DFT results

As measured, unstrained NaNbS2 (P63/mmc) has a volume of 17.81 Å³/atom (diffraction).
Q: What does PET-MAD-S 1.6 (machine-learned potential) give for NaNbS₂ in P6₃/mmc, hexagonal (-1.2% (101̄0) biaxial strain)?
A: The volume is 17.6 Å³/atom.

Task: estimate the PBE result for FeMnNi in Fmm2, orthorhombic (+2% [100] uniaxial strain).
Answer: net magnetic moment 0.00 μB/atom

Q: What does r2SCAN give for YTaAg₃Ga₃ in P4̄m2, tetragonal (+1% (110) biaxial strain)?
A: The calculated band gap is 0.00 eV.

Q: What does GFN1-xTB (tight binding) give for V₂CN in P4/mmm, tetragonal (-1.6% (110) biaxial strain)?
A: The energy relative to the unstrained cell is 5.070 meV/atom and the mean in-plane stress, positive in tension is -7.016 GPa.